First-principles data

SnGeSi2O8 (Pm), +1% biaxial strain in the (010) plane; LDA; volume: 9.1 Å³ per atom
cesium lead tin iodide (CsPbSnI5) (Fmmm); PBE; volume: 44.5 Å³ per atom
intermetallic Fe7Ni (C2/m), +1% (001) biaxial strain; LDA; volume: 10.5 Å³ per atom
W3MoSi8 (C2/m), -1.5% biaxial strain in the (001) plane; MACE-MPA-0 (machine-learned potential); volume: 13.2 Å³ per atom
magnesium cadmium oxide (Mg4CdO5) (Immm); SevenNet-l3i5+D3(BJ) (machine-learned potential); volume: 10.2 Å³ per atom
SnSiO4 (Cmmm); vdW-DF; volume: 10.6 Å³ per atom
intermetallic TiCo2Al2 (I4/mmm); PET-OMat-S (machine-learned potential); volume: 13.4 Å³ per atom
Cs2Cd3N2S (P6/mmm); LDA; volume: 33.0 Å³ per atom
titanium tin sulfide (TiSn3S8) (R-3m), uniaxial strain ∥ [1-100]: +2%; PBEsol; volume: 22.5 Å³ per atom
2H-SnS2, -1.6% (0001) biaxial strain; r2SCAN+D3(BJ); volume: 22.5 Å³ per atom
Hf2Zr2C3N (R-3m); PET-MAD-S 1.6 (machine-learned potential); volume: 12.6 Å³ per atom
GeSi3 (P-4m2); SCAN; volume: 20.7 Å³ per atom
sodium thallium oxide (NaTlO) (P6_3mc), -0.5% (0001) biaxial strain; PBEsol; volume: 19.6 Å³ per atom
In2GaAlSb4 (Pm); PBE; volume: 33.2 Å³ per atom
intermetallic Fe2CoPd (P4/mmm), uniaxial strain ∥ [100]: +1.6%; RPBE; volume: 13.2 Å³ per atom
calcium zirconium titanium oxide (Ca2ZrTiO6) (P4/mmm); MACE-MPA-0 (machine-learned potential); volume: 13.2 Å³ per atom
indium silver selenide (InAgSe) (P4/mmm), at p = 15 GPa; PET-MAD-S 1.6 (machine-learned potential); volume: 22.2 Å³ per atom
barium strontium hafnium oxide (BaSrHf2O6) (P4/mmm), +0.8% (110) biaxial strain; PET-OMat-S+D3(BJ) (machine-learned potential); volume: 14.4 Å³ per atom
scandium indium aluminum nitride (ScInAlN3) (Cm), ordered, space group Cm, 57% unlike pairs; PBE; volume: 13.5 Å³ per atom
Al4Se3S (P3m1); MACE-MPA-0+D3(BJ) (machine-learned potential); volume: 23.7 Å³ per atom
GaAlPAs (P3m1), +0.5% (0001) biaxial strain; PET-OMat-S (machine-learned potential); volume: 22.4 Å³ per atom
B-V2O5; PET-OMat-S (machine-learned potential); volume: 10.7 Å³ per atom [lab value: V2O5 (Pmmn): volume = 12.91 Å³/atom (diffraction)]
lead hafnium titanium oxide (Pb2HfTiO6) (Amm2); PBE; volume: 13.8 Å³ per atom
intermetallic PdSn4 (Ccce); PBE; volume: 24.9 Å³ per atom [lab value: volume = 23.55 Å³/atom (diffraction)]
Zn2ZrTiO6 (R-3), R-3 order with 100% unlike pairs; PBE; volume: 11.4 Å³ per atom
Cd3S2Se (P-3m1), +1% (10-10) biaxial strain; PBEsol; volume: 20.8 Å³ per atom
W2MoS9 (Cmmm); WC; volume: 27.3 Å³ per atom
TiSn3S5Se3 (P3m1), uniaxial strain ∥ [1-100]: -2.4%; PBE+D3(BJ); volume: 22.4 Å³ per atom
tin zinc oxide (SnZnO2) (P4mm); optB86b-vdW+U; volume: 16.9 Å³ per atom
gallium aluminum arsenide (Ga5AlAs6) (C222), +1% (001) biaxial strain; MACE-MPA-0 (machine-learned potential); volume: 23.8 Å³ per atom
Hg5SSe2Te2 (Imm2); MS2; volume: 30.6 Å³ per atom
delafossite AgTaN2 (R-3m), +2% biaxial strain in the (0001) plane; MACE-MPA-0 (machine-learned potential); volume: 14.2 Å³ per atom